DFT results

r2SCAN run on MnP-type PdSn finished: cell length a = 6.145 Å, b = 3.907 Å, c-axis length = 6.482 Å, density = 9.610 g/cm3, average nearest-neighbor distance = 2.664 Å, avg. distance from Pd to its 10 NNs = 2.908 Å; vs experiment: a = 6.13, b = 3.87, c = 6.32 Å (diffraction, on the paper's own axes)
r2SCAN run on AlB2-type TaB2 [P6/mmm], uniaxial [11-20] strain of -2% finished: calculated band gap = 0.00 eV; vs experiment: unstrained TaB2 (P6/mmm): band gap = 0 eV (metallic, no gap)
r²SCAN+rVV10 run on B1 In3 P4 [P-4m2] finished: calculated band gap = 0.47 eV
HISS run on Al1 Ir1 Nb1 Ti1 [F-43m] (remark: not the ground state) finished: K0 = 206 GPa